Q: What does DFT-PBE give for Na2LiClBr2 in P3m1?
A: The orientationally averaged effective hole mass (harmonic average) is 1.103 mₑ.

Task: estimate the MACE-MPA-0 (machine-learned potential) result for ordered Ge0.25Si0.75 in P3m1 (+1.6% [0001] uniaxial strain, lateral dimensions fixed) (remark: without LO-TO splitting).
Answer: highest phonon wavenumber at q = 0 (without LO–TO splitting) 394 cm⁻¹
Experimentally, Ge0.25Si0.75 (diamond-type random alloy, Fd-3m) has a highest zone-centre phonon of 502 cm⁻¹ (film, 300 K, Raman scattering).

Task: estimate the PET-OMat-S (machine-learned potential) result for ordered Sc0.75In0.25N in C2/m (+2.25% isotropic strain within the (001) plane).
Answer: E_strain 12.66 meV/atom and mean in-plane stress σ∥ (positive = tensile) 7.208 GPa

Task: estimate the DFT-PBEsol result for HfNi2 in I4/mmm.
Answer: cell volume per atom 13.7 Å³/atom
In experiments on HfNi2 (Fd-3m), the volume is 13.72 Å³/atom (diffraction).

Task: estimate the MS2 result for SnF2 in Fm-3m.
Answer: cell volume per atom 16.2 Å³/atom
Experimentally, SnF2 (P212121) has a volume of 18.11 Å³/atom (diffraction).

Task: estimate the PBE+D3(BJ) result for NbSSe in P-3m1.
Answer: cell volume per atom 20.0 Å³/atom

Q: What does DFT-r2SCAN give for intermetallic Ti3Mo3Co7 in R3m (-0.75% isotropic strain within the (11-20) plane)?
A: The cell volume per atom is 12.4 Å³/atom.

Task: estimate the mBJ result for ringwoodite (magnesium orthosilicate) (-2% isotropic strain within the (001) plane).
Answer: calculated direct band gap 7.158 eV
Measurements on unstrained Mg2SiO4 (forsterite, Pnma) find a band gap of 8.7 eV (300 K, normal-incidence specular reflectance).

Q: What does DFT-PBEsol give for monoclinic lithium metaborate (under 2 GPa)?
A: The cell length a is 5.919 Å, the b-axis length is 4.353 Å, the c is 6.155 Å, the crystallographic density Dx is 2.366 g cm⁻³, the avg. NN distance rNN is 1.492 Å and the shortest center-to-vertex distance in the B coordination polyhedron is 1.331 Å.
Experiment gives LiBO2 (P21/c) at ambient pressure a density of 2.18 g/cm³. Experiment gives LiBO2 (monoclinic, infinite BO2 chains, P21/c) a = 5.853, b = 4.346 Å (single crystal, P2_1/c setting, single-crystal XRD, on the paper's own axes).

Task: estimate the HSE06@PBE result for ordered InGa0.5Al0.5O3 in R3 ((0001) in-plane biaxial strain of +3%, no out-of-plane cell relaxation).
Answer: calculated direct band gap 3.437 eV

Q: What does PBE0@PBE give for Zn4SSe3 in Cm?
A: The calculated E_gap is 3.00 eV.

Q: What does EAM (force field) give for intermetallic W3Ta3PtAg in Pmmm ((001) in-plane biaxial strain of -2.25%, no out-of-plane cell relaxation) (remark: doubtful: it relaxed to a cell whose proportions differ from the given one's by over 8%)?
A: The E_strain is 27.39 meV/atom and the mean in-plane stress σ∥ (positive = tensile) is -11.96 GPa.

Q: What does DFT-PBE give for C54 titanium disilicide in Fddd (uniaxially strained by +2.4% along [010])?
A: The maximum distance from Si to its first-shell neighbors is 2.851 Å and the avg. transverse strain εT is -0.146 %.

Q: What does DFT (LDA) give for BaSnS2 (barium tin sulfide) in R-3m (remark: without LO-TO splitting)?
A: The highest phonon wavenumber at q = 0 (without LO–TO splitting) is 236 cm⁻¹.

Task: estimate the DFT-r2SCAN result for a sheet of La2GeBr2.
Answer: E_vac − E_CBM 4.19 eV

Q: What does DFT-r2SCAN give for SMoO6 in P4/mbm?
A: The calculated direct band gap is 0.175 eV.

Q: What does DFT (LDA) give for Mg3FeTe4 (magnesium iron telluride) in P-4m2?
A: The average DOS within approximately ±0.4 eV of the Fermi level is 0.414 states/eV per atom and the maximum atom-resolved spin moment is 2.690 μ_B.

Q: What does DFT-PBE give for cubic antiperovskite Fe3ZnC ((001) in-plane biaxial strain of +1.6%, no out-of-plane cell relaxation)?
A: The average DOS within approximately ±0.2 eV of the Fermi level is 0.812 states/eV per atom, the near-EF spin polarization is -63.74 %, the maximum atom-resolved spin moment is 1.531 μ_B, the E_strain is 8.317 meV/atom and the mean in-plane stress σ∥ (positive = tensile) is 7.617 GPa.

Q: What does DFT-PBEsol give for potassium hexafluoromolybdate(III) (K3MoF6) in Fm-3m (under 15 GPa) (remark: doubtful)?
A: The maximum atom-resolved spin moment is 1.503 μ_B.

Q: What does GW (G0W0 from PBE) give for SnGe3Se4 in Pm (-3.6% uniaxial strain along [010])?
A: The calculated direct band gap is 1.025 eV.

Task: estimate the DFT-PBEsol result for BeHgZn2Te4 (beryllium mercury zinc telluride) in C2.
Answer: cell length a 8.549 Å, b-axis length 24.44 Å, c 6.043 Å, crystallographic density Dx 6.328 g cm⁻³, avg. NN distance rNN 2.591 Å and interaxial angle β in the conventional cell 135.0 °

Task: estimate the r2SCAN+rVV10 result for ordered In0.75Ga0.25Bi in Cm (remark: doubtful).
Answer: average DOS within approximately ±0.2 eV of the Fermi level 0.073 states/eV per atom

Task: estimate the MACE-MPA-0 (machine-learned potential) result for VNbSi2 (vanadium niobium silicide) in Pmmm.
Answer: formation energy per atom -0.29 eV per atom

Q: What does rSCAN give for ZnIn4SiN6 in Cm?
A: The calculated direct band gap is 0.343 eV.